CaGa2Li [#63]; r2SCAN+rVV10, for the best-conducting or the mean polarisation; Epl of the lowest plasmon mode (best-conducting or average polarization) 12.46 eV
CuMg2Se6 [#14]; r2SCAN+rVV10; smallest principal plasma frequency ħω_p 1.81 eV; middle principal plasma frequency normalised by the highest 0.72; integrated solar absorptance A_sol of an optically flat surface 73 %; visible light transmission (VLT) at 200 nm film thickness 1 %; plasmonic figure of merit −ε′/ε″ at 555 nm 0.00; reflectivity at 555 nm 26 %
Mg2O8Ti3 [#2]; PBE0; calculated bandgap 5.75 eV
S2SiZn2 [#31], temperature: 300; Boltzmann equation in r2SCAN; r2SCAN direction-averaged lattice thermal conductivity κL at 300 K 15.7 W/(m K); ⟨Γ/ω⟩ (phonon BTE, r2SCAN, 300 K) 1.53 %; off-diagonal share of the lattice thermal conductivity at 300 K from r2SCAN Boltzmann transport 3.20 %
F4FeTl [#11]; r2SCAN+U, with HSE06's ε∞; highest zone-centre vibrational frequency including the LO shift 612 cm⁻¹; zero-frequency birefringence 0.87
GaLiSb4 [#22]; an independent-particle absorption spectrum (r2SCAN+rVV10, shifted to G0W0's gap); calculated absorption onset relative to the band gap 0.26 eV; Δn at 589 nm 2.540; optical constant n at 589 nm 5.61
Cu5Li2S5 [#166]; r2SCAN, from the optical spectrum; plasma frequency of the Drude term 2.71 eV
ScTi2Ru3 [P4/mmm], spin-orbit: if heavy; phonons alone in r2SCAN, at 300 K; phonon contribution to the electrical resistivity at 300 K at the r2SCAN level, with any spin-orbit coupling (SOC) correction included 4.85 μΩ-cm; electron λ_mfp (300 K, r2SCAN, any SOC correction applied) 30.0 nm
B2Mg6N [#187]; r2SCAN; room-temperature resistivity 18.1 μΩ-cm
AsCs3Te3 [#15], (1 1 0)-oriented surface; r2SCAN+rVV10; surface energy σ 0.23 J m-2
ordered Ta0.5Nb0.5Mo [#225]; r2SCAN; atomic volume 16.6 Å³ per atom
O5TiTlV [#33], temperature: 300; r2SCAN+U; largest principal value of the r2SCAN+U BTE lattice thermal conductivity tensor at 300 K 0.90 W/(m K); average lattice thermal conductivity of the isotopically pure crystal at 300 K (BTE, r2SCAN+U) 0.83 W/(m K); Γ_4ph/Γ_total of heat-carrying phonons at 300 K (r2SCAN+U, BTE) 15.6 %; thermal-conductivity-weighted median phonon mean free path Λ50 at 300 K (Boltzmann transport, r2SCAN with Hubbard U) 0.8 nm; κph,a (300 K, r2SCAN+U BTE) 0.75 W/(m K); lattice thermal conductivity along the b axis at 300 K (BTE, r2SCAN+U) 0.81 W/(m K)
LiMgPdSn-type AlCrTiV; hybrid HSE06, Reuss's bound at 300 K; B_Reuss at 300 K from HSE06 116.1 GPa
KO4Re [#141]; r2SCAN; atomic volume 19.3 Å³ per atom; vs observed: KO4Re (I41): volume = 16.84 Å³/atom (diffraction)
Al2MgN11Zr7 [#8]; r2SCAN; middle principal plasma frequency normalised by the highest 0.95; integrated solar absorptance A_sol of an optically flat surface 60 %; visible light transmission (VLT) at 200 nm film thickness 10 %; plasmonic figure of merit −ε′/ε″ at 555 nm 0.00; reflectivity at 555 nm 11 %; reflectance contrast between polarisations at 555 nm 3 points
GaNZr2 [#194]; isotropic Eliashberg theory in r2SCAN; r2SCAN-based isotropic Migdal–Eliashberg critical temperature corrected for spin-orbit interaction where applicable 0.8 K
cubic perovskite CsF3V; HSE06; heat of formation -3.08 eV per atom
HfSeSi [#129]; r2SCAN; atomic volume 19.2 Å³ per atom; vs observed: volume = 18.27 Å³/atom (diffraction)
Be16Li3Pd4Si [#215]; r2SCAN; magnetic moment per atom 0.00 Bohr magnetons per atom
S7V4 [#147], (0001)-oriented surface; r2SCAN; workfunction 5.10 eV
AgMg6Zn3 [#186]; r2SCAN; magnetic moment per atom 0.00 Bohr magnetons per atom
BiRhSe [#198], temperature: 600, carriers: electrons, doping: 19; AMSET, without screening, in r2SCAN with spin-orbit coupling; S (AMSET, ne = 10¹⁹ cm⁻³, T = 600 K) -140 μV/K
Lu2ZnS4 [P3m1], gap: HSE06, wavelength: 589, thickness: 500; r2SCAN+rVV10 with independent particles and HSE06's gap, at long wavelengths; static refractive index in the independent-particle approximation 2.40; independent-particle birefringence Δn in the long-wavelength limit 0.006
Be2Ga3Ni6Ti [#99]; r2SCAN (remark: the magnetic order is undecided); maximum magnetic moment on an individual atom 0.35 Bohr magnetons; saturation magnetisation μ_0M_s 0.18 T; abs((N_↑ − N_↓)/(N_↑ + N_↓)) at EF 10 %; E(lowest non-FM order) − E(FM) 1 meV per magnetic atom
SrIn2AsP [P21/m]; r2SCAN+rVV10; density ρ 5.27 g/cm3; formation energy with respect to competing phases 41 meV atom⁻¹; cohesive energy per atom 3.52 eV per atom
FePd3 [P63/mmc]; r2SCAN; bulk elastic modulus 187 GPa; vs observed: FePd3 (atomically ordered cubic (Cu3Au type), Pm-3m): bulk modulus = 188 GPa (single crystal, high-pressure single-crystal neutron diffraction)
ordered CdSn0.5Ge0.5O3 [#146], temperature: 300, bands: hse06, carriers: electrons, doping: 19; perturbation theory (r2SCAN); electronic dielectric constant supplied to AMSET 4.3
Ba3Ir [#63]; rev-vdW-DF2; atomic volume 40.5 Å³ per atom
V3MoN4 [P-6m2], (10-10) surface; r2SCAN; surface energy σ 2.89 J m-2
TlCuO [I-4m2], temperature: 900, bands: hse06, carriers: electrons, doping: 19; strained cells' stresses (r2SCAN+U); longitudinal (P-wave) modulus fed into AMSET 45 GPa
GeO6W2 [#136], temperature: 300; Boltzmann equation in the hybrid HSE06; average lattice thermal conductivity at 300 K from the Boltzmann transport equation (HSE06) 21.05 W/(m K); min. principal κL (300 K, BTE, HSE06) 19.70 W/(m K); κph anisotropy ratio (max/min, 300 K, HSE06-BTE) 1.21; mean relative phonon linewidth at 300 K (BTE, HSE06) 1.05 %; coherence fraction κC/κL at 300 K (HSE06, BTE) 2.00 %
Fe2O4Sr [#29]; HSE06; calculated smallest direct gap 4.38 eV; calculated E_gap with SO coupling 4.33 eV